DFT results

Within rigid-ion Morse (force field), rhombohedral SrCaO2 (R-3m) ((0001) plane strained biaxially by +2%, remaining dimensions unchanged) is found to have an energy relative to the unstrained structure of 7.686 meV per atom and a mean in-plane stress σ∥ (positive = tensile) of 3.854 GPa.
Within r2SCAN, tetragonal TaW2Mo5 (I4/mmm) is found to have a cell parameter a of 6.341 Å, a unit-cell parameter c of 6.337 Å, a ρ of 13.40 g cm⁻³ and an average nearest-neighbor distance of 2.745 Å.
Within GFN1-xTB (tight binding), hexagonal MoS2 (P-6m2) (remark: doubtful: it relaxed to a cell whose proportions differ from the given one's by over 8%) is found to have an average volume per atom of 19.1 Å3/atom. Experimentally, MoS2 (R3m) has a volume of 17.68 Å³/atom (diffraction).
Within PBEsol, cubic ScP (Pm-3m) is found to have a heat of formation of -1.02 eV per atom. Experiment gives ScP (Fm-3m) a formation enthalpy of -343 kJ/mol (298 K, Knudsen effusion at 1767-2209 K).
trigonal AlIn2N2P (P3m1) (shear strain of +2.25% between the [11-20] and [1-100] directions) was studied in BLYP, where its DOS near EF (about ±0.2 eV) equals 0.100 states/eV per atom.
Within r2SCAN, orthorhombic GaSc2N3 (Cmcm) (-1.5% equibiaxial strain in (100)) is found to have an average volume per atom of 12.5 Å3/atom.
Within PBEsol, monoclinic MgMoS4 (P2/c) is found to have a DOS near EF (about ±0.4 eV) of 0.264 states/eV per atom.
Within HSE06, orthorhombic Ti3Pd4Si4 (Immm) is found to have a heat of formation of -0.83 eV per atom.
Within PBEsol, tetragonal CrPd5P (P4/mmm) is found to have a net magnetic moment μ of 0.49 Bohr magnetons per atom.
Within r2SCAN, orthorhombic Sc2PSe (Pmmn) is found to have a heat of formation of -1.86 eV per atom.
PtAuBi2 (P-3m1) was studied in PBEsol, where its average volume per atom equals 23.9 Å3/atom.
orthorhombic Ni10SnSiSe4 (Cmmm) (uniaxial strain ∥ [001]: -0.8%) was studied in rev-vdW-DF2, where its average volume per atom equals 14.7 Å3/atom.
Within r²SCAN+D3(BJ), monoclinic TaNbReS6 (Cm) is found to have a ⟨d⟩ from the Re site to its 6 NNs of 2.455 Å.
Within PBEsol0, rhombohedral Cd2CrAl3O8 (R-3m) (shear strain of +3.38% between the [11-20] and [0001] directions) is found to have a theoretical band gap Eg of 4.64 eV.
Within rMS-RPBEl, tetragonal FeRuPt4Ni4 (P4mm) (remark: doubtful: it includes the strain energy of another functional's geometry) is found to have a heat of formation of -0.08 eV per atom.
A nanosheet of InTe was studied in HSE06@PBE, where its theoretical smallest valence-to-conduction band gap at the same k-point equals 2.114 eV.